When CeRhAs [Pnma, #62] is calculated with DFT (PBEsol), the a is 7.326 angstrom, the lattice constant b is 4.337 angstrom and the c is 7.260 angstrom. As measured, CeRhAs (Pnma) has a = 7.535, b = 4.308, c = 7.365 Å (diffraction, on the paper's own axes). When Ca4GdO(BO3)3 [Cm] is calculated with vdW-DF-cx, the a is 8.062 angstrom, the lattice constant b is 15.980 angstrom, the c is 3.538 angstrom and the β angle is 101.17 deg. Measurements on it find a = 8.105, b = 16.032, c = 3.56 Å (295 K, powder XRD, on the paper's own axes). When FeSi-type OsSi is calculated with r²SCANh, the calculated direct gap Eg^dir is 1.16 eV. Experimentally, it has a band gap of 0.34 eV (cubic). When Fe2(SeO3)3 [P63/m, #176] is calculated with PBE+U, the E_form is -1.3 eV atom⁻¹. In the lab, Fe2(SeO3)3 (phase not stated) shows a formation enthalpy of -1706.2 kJ/mol (298 K). We ran DFT-LDA on BaZnP2O7 [P-1, #2] and found that its optical dielectric constant is 3.10. When sulvanite Cu3NbSe4 [P-43m] is calculated with vdW-DF3-opt2, the calculated direct gap Eg^dir is 1.74 eV. As measured, Cu3NbSe4 (P-43m) has a smallest direct gap of 2.45 eV (powder, optical absorption). We ran G0W0 from r²SCAN, plus r²SCAN's shift by spin-orbit coupling on K3Ta2AsS11 [Cc, #9] (using the r²SCAN-relaxed structure) and found that its calculated bandgap is 3.3 eV. Experimentally, it has an optical gap of 2.21 eV (powder, electronic absorption spectroscopy). When A15 V3Si [Pm-3n] is calculated with rev-vdW-DF2, the bulk modulus is 202 GPa. Measurements on V3Si (Pm-3n) find a bulk modulus of 177 GPa. When demicheleite-(Br) (BiSBr) [Pnma, #62] is calculated with MS2, the E_form is -0.6 eV atom⁻¹. When it is measured, the formation enthalpy is -168 kJ/mol (give or take 0.02, at 298 K, from decomposition pressures). When rhombohedral LaAlO3 [R-3c, #167] is calculated with revPBE, the E_form is -3.1 eV atom⁻¹. In experiments on it, the formation enthalpy is -3.7185 eV/atom (298 K). We ran r²SCAN+rVV10 with independent particles and HSE06's gap, at long wavelengths on rocksalt BaS (based on the r²SCAN-rVV10 crystal structure) and found that its index of refraction is 2.10 and its Δn is 0.000. When it is measured, the refractive index is 2.155 (B1, rock salt, at 589 nm). When rutile SnO2 is calculated with r²SCAN0 (remark: without LO-TO splitting), the top zone-centre optical mode is 808 1/cm. When it is measured, the highest zone-centre phonon is 776 cm⁻¹ (rutile, B2g Raman). When β-GaS [P63/mmc] is calculated with vdW-DF3-opt2, the elastic constant C33 is 40.2 GPa, the elastic constant C44 is 10.9 GPa and the elastic constant C66 is 40.9 GPa. As measured, GaS (P63/mmc) has a C33 of 36.4 GPa (β, neutron scattering), a C44 of 12 GPa (single crystal) and a C66 of 44.3 GPa (Brillouin scattering by Polian et al.). We ran DFT (PBEsol) on hübnerite (MnWO4) and found that its ω_max(Γ) with LO-TO splitting is 784 1/cm. When GdFeO3 [Pnma, #62] is calculated with HSEsol (remark: the highest polar mode's), the TO phonon frequency at Γ is 557 1/cm. We ran DFT (PBEsol) on Heusler Co2TiSi and found that its magnetic moment per atom is 0.5 Bohr magnetons per atom. Experimentally, it has a saturation moment per atom of 0.4725 μB (polycrystal, 2 K, SQUID-VSM saturation magnetization). We ran DFT-LDA on MoI2 [Cmce] and found that its calculated direct gap Eg^dir is 1.68 eV. When kagome-staircase Ni3V2O8 is calculated with DFT (PBE), the spin moment of nickel is 1.49 Bohr magnetons. As measured, Ni3V2O8 (Cmce) has an ordered moment of 2.28 μB (single crystal, for Ni, 0.1 K, single-crystal neutron diffraction). When LaCuOTe [P4/nmm] is calculated with HSE06+D3, the calculated bandgap is 2.1 eV. When it is measured, the band gap is 2.3 eV (ZrCuSiAs type, direct). We ran rev-vdW-DF2 on Gd(NO3)(OH)2 [P21, #4] and found that its E_form is -1.6 eV atom⁻¹. When Mn3Sn [P63/mmc, #194] is calculated with PBE+D3 (remark: in its own antiferromagnetic order), the magnetic moment per atom is 0.0 Bohr magnetons per atom. We ran PBE+U on Ni3P [I-4, #82] and found that its elastic constant C33 is 238 GPa, its elastic constant C44 is 40.6 GPa and its elastic constant C66 is 67.0 GPa. When RbY(TeO3)2 [Pnma, #62] is calculated with r²SCAN+D4, the a is 13.700 angstrom, the lattice constant b is 6.062 angstrom and the c is 8.524 angstrom. In experiments on it, a = 13.728, b = 6.041, c = 8.632 Å (298 K, diffraction, on the paper's own axes). We ran RPBE on CaB6 [Pm-3m, #221] and found that its isotropic shear modulus is 82.8 GPa, its E (polycrystalline average) is 208 GPa, its polycrystalline Poisson's ratio ν is 0.257, its elastic constant C11 is 416 GPa, its elastic constant C12 is 6.4 GPa and its elastic constant C13 is 6.4 GPa. Experimentally, it has a Young's modulus of 452 GPa (CaB6 type).